Calculated properties

GaAgO2 (space group I-42d)
functional: MACE-MPA-0 (machine-learned potential)
elastic constant C44: 13.41 GPa
Poisson's ratio (Hill average): 0.431

ordered SnS1.5Se0.5 (space group R-3m)
functional: DFT-LDA
elastic constant C44: 25.96 GPa
Poisson's ratio (Hill average): 0.240
longitudinal speed of sound in a polycrystal: 4.004 km/s
transverse speed of sound in a polycrystal: 2.341 km/s
elastic Debye temperature: 271.1 K

chalcopyrite InCuTe2
functional: PBE+D3(BJ)
remark: doubtful
elastic constant C44: 26.43 GPa
Poisson's ratio (Hill average): 0.331
longitudinal speed of sound in a polycrystal: 3.566 km/s
transverse speed of sound in a polycrystal: 1.791 km/s
elastic Debye temperature: 191.7 K
measured: Poisson's ratio = 0.313, longitudinal speed of sound = 3.52 km/s (at room temperature, by ultrasonic pulse-echo, on a polycrystal), transverse speed of sound = 1.85 km/s (at room temperature, by ultrasonic pulse-echo, on a polycrystal), Debye temperature = 195 K (calorimetric, specific heat)

Zr5C2N3 (space group R-3m)
functional: PET-OMat-S (machine-learned potential)
elastic constant C44: 155.6 GPa
Poisson's ratio (Hill average): 0.239

W2GeSi3 (space group P4mm)
functional: MACE-MPA-0 (machine-learned potential)
elastic constant C44: 164.1 GPa
Poisson's ratio (Hill average): 0.232
longitudinal speed of sound in a polycrystal: 6.979 km/s
transverse speed of sound in a polycrystal: 4.124 km/s
elastic Debye temperature: 565.8 K

In4CuAg (space group I422)
functional: MACE-MPA-0 (machine-learned potential)
elastic constant C44: 8.38 GPa

PtPdTe2 (space group R3m)
functional: PET-OMAD-S (machine-learned potential)
elastic constant C44: 23.23 GPa
Poisson's ratio (Hill average): 0.410
longitudinal speed of sound in a polycrystal: 2.966 km/s
transverse speed of sound in a polycrystal: 1.161 km/s
elastic Debye temperature: 139.4 K

BaTeO4 (space group I41/a)
functional: GGA-PBEsol
elastic constant C44: 24.05 GPa
highest zone-centre vibration of the computed cell: 764.1 cm⁻¹
Poisson's ratio (Hill average): 0.327
longitudinal speed of sound in a polycrystal: 4.166 km/s
transverse speed of sound in a polycrystal: 2.114 km/s
elastic Debye temperature: 276.3 K

W4Nb (space group R-3m)
functional: MACE-MPA-0 (machine-learned potential)
elastic constant C44: 151.6 GPa

VZr2N3 (space group P-3m1)
functional: PET-OMat-S (machine-learned potential)
elastic constant C44: 161.2 GPa
Poisson's ratio (Hill average): 0.274
longitudinal speed of sound in a polycrystal: 7.648 km/s
transverse speed of sound in a polycrystal: 4.266 km/s
elastic Debye temperature: 634.5 K

WMoGe2Si2 (space group P4mm)
functional: PET-OMat-S (machine-learned potential)
elastic constant C44: 143.8 GPa
Poisson's ratio (Hill average): 0.194

Zn4Hg4S4TeSe3 (space group P3m1)
functional: Stillinger-Weber (force field)
elastic constant C44: 24.53 GPa
highest zone-centre vibration of the computed cell: 406.5 cm⁻¹
energy of mixing from ZnHgSSe and ZnHgSTe in the P3m1 structure: 1.831 meV/atom